Calculated properties

Within DFT-LDA, C15 NbCo2 (#227) (+3% strain applied along the [111] axis) is found to have a volume of 12.2 Å³ per atom. Experiment gives unstrained NbCo2 (Fd-3m) a volume of 12.95 Å³/atom (diffraction). Ba2AuSb (Fm-3m) (+1.5% biaxial strain in the (001) plane) was studied in rSCAN, where its volume equals 36.5 Å³ per atom. Within SCAN+rVV10, CsNa2LaCl6 (R3) is found to have a volume of 29.2 Å³ per atom. Within PET-OMAD-S (machine-learned potential), Cu (+1% strain applied along the [001] axis) is found to have a volume of 11.3 Å³ per atom. Measurements on unstrained Cu (Fm-3m) find a volume of 11.81 Å³/atom (diffraction). Within PET-MAD-S 1.6+D3(BJ) (machine-learned potential), Rb5AuI4 (I4/mmm) is found to have a volume of 47.4 Å³ per atom. rhombohedral LaAlO3 was studied in GGA-PBEsol, where its volume equals 10.8 Å³ per atom. Experimentally, LaAlO3 (R-3c) has a volume of 10.85 Å³/atom (diffraction). YTi2N3 (#164) was studied in r²SCAN, where its volume equals 10.9 Å³ per atom. GaBNP (#156) (pressurized to 4 GPa) was studied in SevenNet-0 (machine-learned potential), where its volume equals 12.0 Å³ per atom. SrMg2H6 (#123) (pressurized to 8 GPa) was studied in HSE, where its volume equals 11.0 Å³ per atom. Within r²SCAN+SOC, Cu2Te2S (C2/m) is found to have a volume of 22.7 Å³ per atom. CdYAsSe (#160) was studied in r²SCAN+rVV10, where its volume equals 31.1 Å³ per atom. Within GGA-PBEsol, CsSbS2 (#166) is found to have a volume of 28.3 Å³ per atom. As measured, CsSbS2 (P21/c) has a volume of 32.64 Å³/atom (diffraction). Y2AlGaO6 (P21/c) was studied in MACE-MPA-0+D3(BJ) (machine-learned potential), where its volume equals 10.7 Å³ per atom. Within r²SCAN, Li2TlAsCl6 (#148) is found to have a volume of 26.8 Å³ per atom. Within GGA-PBEsol, ZnHg3W2O8 (#1) is found to have a volume of 15.6 Å³ per atom. Within GGA-PBEsol, Hf2TiSiO8 (#119) (pressurized to 9 GPa) is found to have a volume of 11.0 Å³ per atom. Rb2CaThSe4 (#10) was studied in r²SCAN+D3(BJ)+SOC, where its volume equals 31.9 Å³ per atom. Pd3Cu2Ge (#65) (-3% strain applied along the [010] axis) was studied in GGA-PBEsol, where its volume equals 13.4 Å³ per atom. Within r²SCAN, HfPtAgCu (I-4m2) is found to have a volume of 16.0 Å³ per atom. Within HSE, Ni2PtAg3Bi6 (#148) ((0001) plane strained biaxially by +0.5%) is found to have a volume of 23.3 Å³ per atom. W8Hg (#139) was studied in HSE, where its volume equals 16.3 Å³ per atom. Within optB88-vdW, BaPtZn2Ge (#107) is found to have a volume of 21.7 Å³ per atom. Within PET-OMAD-S (machine-learned potential), Mg2CdP2 (#156) is found to have a volume of 19.6 Å³ per atom. Within PET-OMat-S (machine-learned potential), ordered Cd0.75Hg0.25Te (#160) (+2.25% strain applied along the [1-100] axis) is found to have a volume of 36.8 Å³ per atom.